At the HSE06@PBE level, InGaN2 (P3m1) (+2.4% shear strain between [0001] and [1-100]) shows a calculated E_gap of 1.33 eV. Measurements on In0.5Ga0.5N (alloy, wurtzite, P63mc) find a band gap of 1.75 eV (film, 295 K, optical absorption).
According to PBE, rock-salt VC (Fm-3m) has a mass per unit volume of 5.773 g/cm³, a mean nearest-neighbour distance of 2.084 angstrom, a cell parameter a of 4.168 angstrom and a mean distance between the vanadium site and the 6 closest atoms of 2.084 angstrom. When it is measured, the density is 5.8 g/cm³ (given as specific gravity) and a = 4.16 Å.
At the r2SCAN level, ordered Hf₀.₂₅Ti₀.₇₅O₂ (P2) (+3% biaxial strain parallel to (001)) (remark: doubtful) shows an electron effective mass of 3.05 m₀.
At the PBEsol level, CuIn₅Se₈ (P4̄2m) shows an average volume per atom of 27.0 Å3/atom.
At the HSE06@PBE level, ordered Cd₀.₅Zn₀.₅S (R3m) shows a calculated minimum direct band gap of 2.234 eV.
According to PBE, ordered GaSb₀.₂As₀.₈ (R3m) has a mass per unit volume of 5.111 g/cm³, a mean nearest-neighbour distance of 2.505 angstrom, a cell parameter a of 4.136 angstrom, a unit-cell parameter c of 50.67 angstrom and a mean distance between the antimony site and the 4 closest atoms of 2.621 angstrom.
According to PBEsol, TiSi (Cmmm) has a DOS within ~0.2 eV of E_F of 0.563 states/eV per atom and a mean magnitude of the group velocity on the Fermi surface of 4.607 10⁵ m/s.
At the PBEsol level, InAlAsBi (R3m) shows a minimum optical phonon frequency ω_min at the Γ point (imaginary modes negative) of 35.85 1/cm.
According to PET-OMAD-S+D3(BJ) (machine-learned potential), YSc₂InN₄ (I4̄m2) has a formation energy per atom of -1.54 eV atom⁻¹.
At the mBJ level, Li₄GeCO₆ (C2) shows an electron effective mass of 2.28 m₀.
According to LDA, Ge has an incompressibility of 73 GPa. Measurements on it find a bulk modulus of 77 GPa (298 K).
At the MACE-MPA-0 (machine-learned potential) level, In5Al2P2As5 (R3m) (-1% uniaxial strain along [0001]) shows an average volume per atom of 26.7 Å3/atom.
According to PBEsol, a sheet of TlGaS2 (remark: without LO-TO splitting) has a maximum zone-center phonon frequency (no LO-TO splitting) of 321 1/cm.
According to PET-MAD-S 1.6+D3(BJ) (machine-learned potential), LaTaO4 (Cmc21) (+0.5% biaxial strain in the (001) plane) has an average volume per atom of 13.5 Å3/atom. In the lab, unstrained LaTaO4 (Cmc21) shows a volume of 13.63 Å³/atom (diffraction).
According to HSEsol, Sc₂GaN₃ (P6̄m2) has a calculated minimum direct band gap of 1.918 eV.
At the PBE level, ordered RbCl₀.₅Br₀.₅ (P4/mmm) shows a cell parameter a of 4.098 angstrom, a unit-cell parameter c of 8.203 angstrom, a mass per unit volume of 3.450 g/cm³, a mean nearest-neighbour distance of 3.531 angstrom, a shortest Cl nearest-neighbour distance of 3.511 angstrom and a distance from Cl to its farthest first-shell neighbor of 3.511 angstrom.